- GeSi3 (R3m), +1% biaxial strain in the (0001) plane: LDA (remark: without LO-TO splitting) top optical phonon 492 cm-1; vs measured: Si0.75Ge0.25 (diamond-type random alloy, Fd-3m): highest zone-centre phonon = 502 cm⁻¹ (film, 300 K, Raman scattering)
- ordered AlP0.75Sb0.25 (#38): PBE lattice constant a 4.016 Å, lattice constant b 8.049 Å, lattice constant c 11.38 Å, density 2.914 g/cm³, mean distance to the nearest neighbour 2.423 Å
- gallium vanadate (GaVO4) (#65): PBE hole mass (harmonic mean over directions) 1.894 m_e
- Sn2CuAg5 (#6), under biaxial strain of +3% in the (001) plane, other dimensions fixed: PBE (remark: doubtful) mean in-plane stress, positive in tension 4.728 GPa
- tungsten carbide (WC) (#186), cell parameters taken from WN: PBE mean Fermi velocity 3.803 10⁵ m/s
- GeBiSbTe4, ultrathin sheet, +1.5% uniaxial strain along the shortest lattice vector: PBE ionization energy 5.10 eV
- MoAsF (R3m), +2.25% uniaxial strain along [1-100]: PBE+D3(BJ) mean transverse strain -0.593 %
- Mo3ReO12 (#6): rVV10 mean distance from the Re site to its 5 nearest neighbours 1.873 Å